Simulation summary

CrS in P6₃/mmc | DFT-PBEsol (remark: not the ground state; without LO-TO splitting) | ω_max(Γ): 327 cm^-1
ordered AuAlSe₁.₅S₀.₅ in Pm | HSE06+D3 (remark: without LO-TO splitting) | ω_max(Γ): 472 cm^-1
ordered In₀.₇₅Al₀.₂₅As₀.₅Sb₀.₅ in P3m1 | DFT-r2SCAN (remark: without LO-TO splitting) | ω_max(Γ): 339 cm^-1
Ag₂KCl₃ in Immm | SevenNet-l3i5 (machine-learned potential) (remark: without LO-TO splitting) | ω_max(Γ): 220 cm^-1
Zn2SSe in P63mc | DFT-PBEsol (remark: without LO-TO splitting) | ω_max(Γ): 330 cm^-1
CuFr₄Br₃ in Cmmm | DFT-HSE06 (remark: without LO-TO splitting) | ω_max(Γ): 75 cm^-1
MgCaRb₂F₆ in Fm3̄m, P = 1.5 GPa | DFT-r2SCAN (remark: without LO-TO splitting) | ω_max(Γ): 495 cm^-1
Ga₅InNPAs₄ in Pmm2 | DFT-PBEsol (remark: without LO-TO splitting) | ω_max(Γ): 567 cm^-1
YLaS₂ in P4/mmm | DFT-HSE06 (remark: without LO-TO splitting) | ω_max(Γ): 303 cm^-1
ZnSiN₂ in I4̄2d | PBEsol+U (remark: without LO-TO splitting) | ω_max(Γ): 879 cm^-1
Pb₂Pd in I4/mcm, using the PdIn₂ cell parameters | HSE12s (remark: without LO-TO splitting) | ω_max(Γ): 183 cm^-1
Fe2CoIr6 in P-31m, +3% biaxial strain in the (0001) plane | DFT-PBEsol (remark: without LO-TO splitting) | ω_max(Γ): 285 cm^-1
AuSbSn in F4̄3m | N12 (remark: without LO-TO splitting) | ω_max(Γ): 99 cm^-1
ordered YSc₀.₅In₀.₅N₂ in P4/mmm | BEEF-vdW (remark: without LO-TO splitting) | ω_max(Γ): 475 cm^-1
Pb₄SnSe₄Te in R3m | rVV10 (remark: without LO-TO splitting) | ω_max(Γ): 142 cm^-1
CuNi₄Sc in F4̄3m, P = 6 GPa | DFT-PBEsol (remark: without LO-TO splitting) | ω_max(Γ): 431 cm^-1
ZnCdSSe in Cm, +1% biaxial strain in the (001) plane | DFT-r2SCAN (remark: without LO-TO splitting) | ω_max(Γ): 295 cm^-1
NiNb₅ in P4/mmm | PET-OMat-S (machine-learned potential) (remark: without LO-TO splitting) | ω_max(Γ): 221 cm^-1
AgZn₃ in Cmmm, using the Cd₃Ag cell parameters | DFT-r2SCAN (remark: without LO-TO splitting) | ω_max(Γ): 71 cm^-1
tetragonal LaVO4 in I41/amd, at 1.5 GPa | DFT-PBEsol (remark: without LO-TO splitting) | ω_max(Γ): 879 cm^-1 [lab value: LaVO4 (P21/c) at ambient pressure: highest zone-centre phonon 882 cm⁻¹ (single crystal, polarized Raman)]
Heusler Co₂FeGe, uniaxially strained by +2.4% along [110] | DFT-r2SCAN (remark: without LO-TO splitting) | ω_max(Γ): 260 cm^-1
Mg2PAt in I-42d | PET-MAD-S 1.6+D3(BJ) (machine-learned potential) (remark: without LO-TO splitting) | ω_max(Γ): 435 cm^-1
MgZn4S5 in R-3m | SevenNet-0 (machine-learned potential) (remark: without LO-TO splitting) | ω_max(Γ): 301 cm^-1
Bi2SO6 in C2/c | DFT-PBEsol (remark: without LO-TO splitting) | ω_max(Γ): 1096 cm^-1
Ga₆InN₅As₂ in R3m | PET-MAD-S 1.6 (machine-learned potential) (remark: without LO-TO splitting) | ω_max(Γ): 718 cm^-1
WZrN in P31m | DFT-PBEsol (remark: without LO-TO splitting) | ω_max(Γ): 627 cm^-1
Sn2PbSi in R3m | DFT-PBEsol (remark: without LO-TO splitting) | ω_max(Γ): 307 cm^-1
CuIn2SnBi in P3m1 | DFT-r2SCAN (remark: without LO-TO splitting) | ω_max(Γ): 161 cm^-1
ZnCuY in C2/m | MACE-MPA-0 (machine-learned potential) (remark: without LO-TO splitting) | ω_max(Γ): 177 cm^-1
PdLa in Cmcm | PET-MAD-S 1.6 (machine-learned potential) (remark: without LO-TO splitting) | ω_max(Γ): 115 cm^-1
ordered Cd₀.₈Zn₀.₂Te in R3m | DFT-PBEsol (remark: without LO-TO splitting) | ω_max(Γ): 182 cm^-1
Zn₂GeTe₄ in I4̄ | SevenNet-l3i5 (machine-learned potential) (remark: without LO-TO splitting) | ω_max(Γ): 229 cm^-1